compound; space group; case; theory; remark; result; observed
ZrTaAlC; P-3m1; -; GGA-PBEsol; -; "transverse wave speed cT in a polycrystalline solid 3.667 km s⁻¹; θD from elastic constants 484.6 K"; -
BaYNO; P4/mmm, No. 123; -; SevenNet-0 (machine-learned potential); -; lowest optical-branch frequency at the BZ center (negative for an imaginary mode) -286.3 cm⁻¹; -
SrPd2Al3; P6/mmm, No. 191; in the unit cell of SrCu2Al3; HSE; -; calculated bandgap energy 0.0 eV; -
chalcopyrite zinc germanium arsenide; -; uniaxial [100] strain of -3%; SevenNet-0 (machine-learned potential); -; average volume per atom 23 Å³/atom; unstrained ZnGeAs2 (I-42d): volume = 22.40 Å³/atom (diffraction)
Pb2ClF5; I4mm, No. 107; -; HSE; -; "crystallographic density Dx 4.580 g cm⁻³; average nearest-neighbour interatomic distance 2.167 Å; a 6.267 Å; unit cell dimension c 10.06 Å; mean F NN distance 2.087 Å; mean Cl NN distance 2.420 Å"; -
bismuth oxyselenide; I4/mmm, No. 139; +4.5% [001]/[110] shear strain; HSE; -; "calculated minimum vertical band gap 2.197 eV; strain-induced change in total energy 1.490 meV per atom; shear stress τ 0.669 GPa"; -
TiAgAu; I4mm, No. 107; -; WC; -; magnetic moment 0.1 Bohr magnetons per atom; -
KLi6PO6; R-3m; -; GGA-PBEsol; -; "average high-frequency dielectric constant 3.142; isotropic average of the lattice thermal conductivity tensor at 300 K 9.508 W m-1 K-1; lattice thermal conductivity perpendicular to the c axis at 300 K 9.520 W m-1 K-1; lattice thermal conductivity parallel to c (300 K) 9.485 W m-1 K-1; κl,avg (300 K, no isotope scattering) 9.639 W m-1 K-1; direction-averaged n(0) 1.773"; -
AcCuTeO6; P312, No. 149; -; mBEEF; -; effective mass of electrons 1.46 mₑ; -
Pb3S2BrCl; Cm, No. 8; -; PET-OMAD-S (machine-learned potential); -; enthalpy of formation -0.8 eV atom⁻¹; -
Mg2HfZr3In6; I4mm, No. 107; -; TM; -; average volume per atom 21 Å³/atom; -
MgLa2InN; P4/mmm, No. 123; -; SevenNet-l3i5 (machine-learned potential); -; enthalpy of formation -0.8 eV atom⁻¹; -
Mo2Ru3Ir2Rh; Amm2, No. 38; -; optPBE-vdW; -; average volume per atom 14 Å³/atom; -
ScBiSbInO6; R3; at 2 GPa; GGA-PBEsol; -; average volume per atom 14 Å³/atom; -
Ca3Al4Zn2; P-62m, No. 189; in the unit cell of Ca3Al4Sn2; r²SCAN; doubtful; density of states within about 0.2 eV of the Fermi energy 0.430 states/eV per atom; -
BeCdZn2S4; I-42m, No. 121; -; GGA-PBEsol; -; "harmonic average of the effective mass of holes over crystal directions 0.489 mₑ; isotropic shear modulus μ (Hill approximation) 34.56 GPa; polycrystalline Young's modulus (Hill) 90.34 GPa; elastic constant C11 111.2 GPa; elastic constant C12 64.62 GPa"; -